DFT results

Ag$_{2}$In in Cmcm, +1.5% biaxial (001) strain at constant perpendicular cell length by WC -> theoretical band gap 0.00 eV
NiCo$_{2}$Pd in P4mm by HLE17 -> theoretical band gap 0.00 eV
ordered In$_{0.5}$Al$_{0.5}$S$_{0.5}$Te$_{0.5}$ in Pm, biaxially strained by +0.5% in the (001) plane by HSE06 -> theoretical band gap 1.37 eV
SrCu2Al in C2/m by HISS+SOC -> theoretical band gap 0.00 eV
MnRu$_{3}$Sn$_{8}$ in P422 by MS2 -> theoretical band gap 0.00 eV
rock-salt ScN in Fm$\bar{3}$m, uniaxially strained by +1.5% along [111] by HSE06 -> theoretical band gap 0.88 eV; vs measured: unstrained ScN (Fm-3m): band gap 0.9 eV
MgHg2Zn2Se5 in I-4m2 by GW (G0W0 from r²SCAN) -> theoretical band gap 1.35 eV
β-Ga2O3 in C2/m by vdW-DF-cx -> theoretical band gap 1.96 eV; vs measured: band gap 4.9 eV (bulk)
Rb2TeI6 in Fm-3m by HSE06 -> theoretical band gap 1.98 eV; vs measured: Rb2TeI6 (P4/mnc): optical gap 1.43 eV (optical)
Cs2SnHgBr6 in R-3 by HISS -> theoretical band gap 1.11 eV
Mg2Zn3HgO6 in C2 by HSE06 -> theoretical band gap 1.83 eV
HfPt2Se5Te in P3m1, -0.8% biaxial strain in the (0001) plane by HSE06+D3(BJ) -> theoretical band gap 0.41 eV
MgPb$_{3}$Sn$_{2}$Te$_{6}$ in C2/m by HSE06 -> theoretical band gap 0.88 eV
ZnHgS2 in I-42d by evGW0@r²SCAN -> theoretical band gap 1.69 eV
ZrPd3B in Pm-3m by PBEsol -> theoretical band gap 0.00 eV
ordered Hf$_{0.5}$Zr$_{0.5}$O$_{2}$ in Cmmm by revM06 -> theoretical band gap 7.39 eV
Zn$_{8}$AgAu in P2/m, lattice fixed to that of Ni$_{8}$AgAu by HSE06 -> theoretical band gap 0.00 eV
CrB-type NbB in Cmcm by WC -> theoretical band gap 0.00 eV; vs measured: band gap 0 eV (B_f, a metal, no gap)
YHBrI in P6$_{3}$mc, under an applied pressure of 2 GPa by LDA -> theoretical band gap 2.86 eV
ordered Cs$_{0.5}$Rb$_{0.5}$Te in Pmc2$_{1}$ by LMBJ -> theoretical band gap 1.61 eV
KMg$_{4}$Bi$_{3}$ in R$\bar{3}$m by DD-r²SCANH -> theoretical band gap 0.78 eV
NbV$_{3}$C$_{4}$ in Pmm2 by r²SCAN -> theoretical band gap 0.00 eV
tetragonal SiS2 in I-42d, +1.6% biaxial strain in the (100) plane, other dimensions held by HSE06 -> theoretical band gap 4.32 eV
Y$_{2}$AgO$_{2}$ in I4/mmm by HSE06 -> theoretical band gap 0.00 eV
W$_{3}$Ga in Pm$\bar{3}$n by rSCAN -> theoretical band gap 0.00 eV
TeO3 in R-3c by r²SCAN+D3(BJ) -> theoretical band gap 2.03 eV; vs measured: optical gap 3.1 eV (at an unstated temperature, by diffuse reflectance)
La$_{3}$SeS$_{2}$ in P$\bar{3}$m1, lattice fixed to that of Y$_{3}$SeS$_{2}$ by PBEsol -> theoretical band gap 0.00 eV
LiTl in Pm$\bar{3}$m by PBEsol -> theoretical band gap 0.00 eV
Cd2SnSiAs4 in I-4 by LDA (remark: doubtful: the result may owe much to the strain of another method's geometry) -> theoretical band gap 0.00 eV
SnPb2SiO8 in Immm, on the lattice of SnGe2SiO8 by TM -> theoretical band gap 1.88 eV
NbTe$_{2}$Br$_{2}$ in P$\bar{1}$, lattice fixed to that of NbSe$_{2}$Br$_{2}$ by DD-PBE0 -> theoretical band gap 0.81 eV
InGa$_{2}$P$_{3}$ in I$\bar{4}$m2, biaxially strained by -1.2% in the (001) plane by LDA -> theoretical band gap 1.01 eV